First-principles data

formula, space group, case, method, remark, computed band-gap energy [eV], expt.
GaInO6Sc2, Cm, -, HSEsol, -, 4.41, -
Ge7Pb6Sn, C2, -, vdW-DF-C09, -, 0.00, -
O4Sn3Zn, C2/m, -, DFT-LDA, -, 0.79, -
InAlO3, R32, -, HSE06@PBE, -, 3.94, -
BaH6LiTi, F-43m, -, r2SCAN meta-GGA, -, 0.00, -
NaLaZr2O6, I-42m, +2% biaxial strain in the (001) plane, DFT (PBE), -, 3.60, -
MgS3Zn2, Cm, "ordered, space group Cm", DFT-LDA, -, 2.35, -
OSn, Cmce, -, optB88-vdW, -, 1.43, OSn (P4/nmm): band gap = 0.7 eV
Ba2NbS6Ti, P-3m1, "ε_[1-100] = -0.8%, uniaxial", DFT (PBE), -, 0.00, -
NbO8SnZr2, P-4m2, -, DFT (PBE), -, 0.00, -
ZrTi4Nb3N8, R3m, at 10 GPa, r2SCAN meta-GGA, -, 0.00, -
H6MgTl2Zn, Fm-3m, -, DFT (PBEsol), doubtful, 0.65, -
GeRu2Si, P2_1, "ε_[010] = -0.75%, uniaxial", GLLB-SC, -, 0.16, "unstrained RuSi0.5Ge0.5 (alloy, P213): band gap = 0.2 eV (electrical transport)"
Cd3ZnTe4, Cmmm, -, LAK, -, 0.00, -
rutile GeO2, -, biaxially strained by +0.75% in the (110) plane, DFT (PBE), -, 1.06, "unstrained GeO2 (rutile, P42/mnm): optical gap = 5.35 eV (direct-allowed transition)"
WZ AsGa, -, -, GW (G₀W₀@PBE), -, 1.27, "AsGa (ZnS type, F-43m): band gap = 1.35 eV (298 K)"